With PBE+SOC, we obtain for tetragonal Al3Ru2 (space group No. 139) (fixed W2Al3 cell) a density of states within about 0.2 eV of the Fermi level of 0.300 states/eV per atom. When Ti (P63/mmc) is measured, the bulk modulus is 110 GPa (commercial purity). Calculations on alpha-titanium (space group No. 194) with r2SCAN meta-GGA yield a bulk modulus of 118 GPa. Calculations on rhombohedral PtGeO2 (space group No. 166) with r2SCAN meta-GGA yield a density of 10.14 g/cm³, a mean distance to the nearest neighbour of 2.042 Å, a lattice constant a of 3.017 Å, a lattice constant c of 18.68 Å and a mean distance from the Ge site to its 6 nearest neighbours of 2.035 Å. With PET-OMAD-S (machine-learned potential), we obtain for tetragonal Be2BaN2 (space group No. 140) a volume of 13 Å³ per atom. Calculations on trigonal ZnBeS2 (space group No. 156) (+2% uniaxial strain parallel to [0001]) with HSE06@PBE yield a calculated smallest direct gap of 4.248 eV. Calculations on tetragonal Al4CuRu (space group No. 97) with r2SCAN meta-GGA yield a volume of 15 Å³ per atom. With r2SCAN meta-GGA, we obtain for B2 YAu an electron-phonon coupling constant λ of 0.555 and an electrons' mean free path at 300 K of 5.089 nm. With PET-MAD-S 1.6 (machine-learned potential), we obtain for hexagonal ordered MoAs0.5P0.5 (space group No. 187) a volume of 15 Å³ per atom. Calculations on tetragonal ordered Mg0.5Zn0.5Te (space group No. 115) with PET-OMAD-S (machine-learned potential) yield a volume of 31 Å³ per atom. In the lab, Pd (Fm-3m) shows a bulk modulus of 180.8 GPa (fcc). Calculations on cubic palladium (space group No. 225) with rVV10 yield a bulk modulus of 162 GPa. With GGA-PBE, we obtain for tetragonal Mo3Ta (space group No. 123) a volume of 16 Å³ per atom. Calculations on CsCl-type OsHf with rev-vdW-DF2 yield a calculated band gap of 0.0 eV. In experiments on CuInO2 (R-3m) at ambient pressure, the volume is 13.60 Å³/atom (diffraction). Calculations on 2H delafossite copper indium oxide (at 4 GPa) with PET-MAD-S 1.6+D3(BJ) (machine-learned potential) yield a volume of 13 Å³ per atom. With DFT-LDA, we obtain for delafossite copper(I) gallium oxide (space group No. 166) an elastic constant C33 of 559.2 GPa, an elastic constant C44 of 29.85 GPa, a Poisson's ratio (Hill average) of 0.350, a longitudinal speed of sound in a polycrystal of 6.654 km/s, a transverse speed of sound in a polycrystal of 3.195 km/s and an elastic Debye temperature of 484.1 K. When unstrained Ag (Fm-3m) is measured, the electron–phonon coupling constant is 0.1 (empirical, from tunnelling, Tc and specific heat). With r2SCAN meta-GGA, we obtain for face-centered cubic metallic silver (+4.5% shear, axes [001] and [110]) an electron-phonon coupling constant λ of 0.142 and an electrons' mean free path at 300 K of 49.03 nm. In the lab, Cd (P63/mmc) shows a = 2.979, c = 5.619 Å (hexagonal) and a density of 8.65 g/cm³ (distorted hexagonal). With GGA-PBEsol, we obtain for hcp Cd (space group P63/mmc) a lattice constant a of 2.937 Å, a lattice constant c of 5.646 Å, a density of 8.851 g/cm³, a mean distance to the nearest neighbour of 2.937 Å, a shortest distance from Cd to its first shell of neighbours of 2.937 Å and a longest distance from Cd to its first shell of neighbours of 3.293 Å.